First-principles data

DFT (PBEsol) gives NaNbSe2 in P63/mmc (+2.4% biaxial strain in the (0001) plane) a lattice parameter along the a axis of 3.601 Å, a cell parameter along the c axis of 14.65 Å, a ρ of 5.528 g/cm3, an average nearest-neighbor distance of 2.702 Å, a shortest Nb–X distance (X in the first shell) of 2.628 Å and a longest Nb bond length in the first coordination shell of 2.628 Å. Measurements on unstrained NaNbSe2 (P63/mmc) find a = 3.476, c = 15.366 Å (diffraction).